When CuZrHf2 (No. 123) is calculated with r²SCAN, the ρ_calc is 10.80 g cm⁻³, the average nearest-neighbor distance is 2.899 Å, the length of lattice vector a is 3.170 Å, the c is 7.833 Å and the average Cu-site bond length (8 nearest neighbors) is 2.816 Å. When NiV5 (No. 65) (at 1.5 GPa) is calculated with rev-vdW-DF2, the electronic density of states near the Fermi level (within about 0.2 eV) is 1.241 states/eV per atom. We ran r²SCAN on ZnAu2SiTe4 (No. 82) and found that its lowest zone-center optical phonon frequency (negative if imaginary) is 17.23 cm^-1. We ran PET-OMAD-S (machine-learned potential) on Pt2Mo-type Ni2Mo (No. 71) (remark: without LO-TO splitting) and found that its highest-frequency Γ mode without LO–TO splitting is 250 cm^-1. We ran r²SCAN on PtLaSbO6 (No. 149) and found that its cell volume per atom is 14 Å3/atom. We ran r²SCAN on MgCd2WO6 (R3) (+4.5% shear strain between [0001] and [11-20]) and found that its calculated band gap Eg is 2.9 eV. We ran HSE06+D3(BJ) on BiSb3S4F4 (No. 6) (remark: doubtful) and found that its hole effective mass (harmonic mean over directions) is 1.263 m₀. We ran r2SCAN+rVV10 on Ni2ZrSi2 (No. 139) (+1.5% uniaxial strain along [001], other dimensions held) and found that its electronic density of states near the Fermi level (within about 0.2 eV) is 0.566 states/eV per atom, its strain energy Es is 2.657 meV/atom and its uniaxial stress (+ tensile, − compressive) is 4.247 GPa. When NbRh (P4/mmm) is calculated with PBEsol, the electronic density of states near the Fermi level (within about 0.2 eV) is 0.812 states/eV per atom and the average Fermi velocity is 6.120 10⁵ m/s. We ran BEEF-vdW on MgCu2SiSe4 (I-42m) and found that its hole effective mass (harmonic mean over directions) is 0.354 m₀. We ran r²SCAN on CsBrF2 (P63/mmc) (remark: doubtful) and found that its hole effective mass (harmonic mean over directions) is 3.584 m₀. We ran r²SCAN on CuSrBaAs2 (No. 36) (remark: doubtful: it relaxed to a cell whose proportions differ from the given one's by over 8%) and found that its Debye characteristic temperature from elastic data is 206.3 K. We ran AM05 on W4TiSc (No. 216) and found that its electronic density of states near the Fermi level (within about 0.2 eV) is 0.740 states/eV per atom. When YHSSe (No. 11) is calculated with AM05, the calculated band gap Eg is 1.7 eV. When WSCl4 (No. 2) (at 1.5 GPa) is calculated with r2SCAN+D3(BJ), the largest S–ligand distance in the first coordination shell is 2.080 Å and the relative change in volume ΔV/V0 is -9.067 %. We ran OFR2 on La2CaTe3 (No. 164) and found that its heat of formation is -1.7 eV atom⁻¹. We ran r²SCAN on Y2ScInN4 (Cmmm) and found that its length of lattice vector a is 6.694 Å, its unit cell dimension b is 9.522 Å, its c is 3.370 Å, its ρ_calc is 6.085 g cm⁻³, its average nearest-neighbor distance is 2.333 Å and its shortest Y–neighbor distance in the first coordination shell is 2.377 Å. We ran PBEsol on WCaO4 (No. 13) and found that its cell volume per atom is 13 Å3/atom. In the lab, WCaO4 (I41/a) shows a volume of 13.04 Å³/atom (298 K, diffraction). We ran HSE12s on eta-AuSn4 (Ccce) (remark: without LO-TO splitting) and found that its highest-frequency Γ mode without LO–TO splitting is 141 cm^-1. When Hg3STe2 (No. 186) is calculated with Stillinger-Weber (force field) (remark: without LO-TO splitting), the highest-frequency Γ mode without LO–TO splitting is 320 cm^-1. We ran PBEsol on HfNiPb (F-43m) and found that its heat of formation is -0.4 eV atom⁻¹. When HgMg3Se2Te2 (No. 156) is calculated with PET-OMat-S (machine-learned potential), the heat of formation is -0.8 eV atom⁻¹. When Sr2In2O5 (P4/mmm) is calculated with r²SCAN, the cell volume per atom is 15 Å3/atom. Measurements on Sr2In2O5 (Ima2) find a volume of 15.46 Å³/atom (diffraction). We ran r²SCAN on BiBa4P3O10 (No. 1) and found that its GH is 21.69 GPa, its E_Hill is 57.35 GPa, its ν (Hill average) is 0.322, its vL (polycrystal) is 3.956 km/s, its isotropic aggregate VS is 2.028 km/s and its Debye characteristic temperature from elastic data is 259.6 K.